## rhombohedral Rb3TaSeTe3 (R3m)
rSCAN results
computed Eg^dir: 1.739 eV

## rhombohedral Zn6S5Se (R3m)
hybrid DFT (HSE06) results
computed Eg^dir: 2.770 eV

## tetragonal Ag3Be2F7 (I4/mmm), P = 16 GPa
hybrid DFT (HSE06) results
computed Eg^dir: 3.125 eV

## monoclinic KHSe (Cc)
hybrid DFT (HSE06) results
computed Eg^dir: 3.717 eV
optical transition energy (median): 8.252 eV

## tetragonal HgCl (I4/mmm)
evGW@r²SCAN results
computed Eg^dir: 5.376 eV

## monoclinic ordered RuGe0.5Si0.5 (P21), +2.4% (010) biaxial strain, out-of-plane dimension fixed
r²SCAN+rVV10 results
remark: doubtful: the gap is so narrow that the bands may be crossed or inverted
computed Eg^dir: 0.266 eV
experimental value: unstrained RuGe0.5Si0.5 (alloy, P213): band gap = 0.2 eV (electrical transport)

## trigonal MgZn5S3Te3 (P3m1), +1.5% uniaxial deformation along [11-20]
GLLB-SC results
computed Eg^dir: 1.061 eV

## monoclinic ordered CsTe0.75Se0.25 (Pm)
hybrid DFT (HSE06) results
computed Eg^dir: 1.949 eV
optical transition energy (median): 5.808 eV

## orthorhombic LuOBr (Pmmn), fixed ScOBr cell
DSH results
computed Eg^dir: 6.824 eV

## hexagonal LaFBr2 (P63/mmc), fixed LaFI2 cell
DD-PBE0 results
computed Eg^dir: 6.694 eV

## monoclinic Pb5CdSn2S8 (Cm), fixed Pb5CdSn2Se8 cell
hybrid DFT (HSE06) results
computed Eg^dir: 1.855 eV

## monoclinic C16H6Cl2N4 (P21/c), P = 6 GPa
r²SCAN+D3(BJ) results
computed Eg^dir: 1.499 eV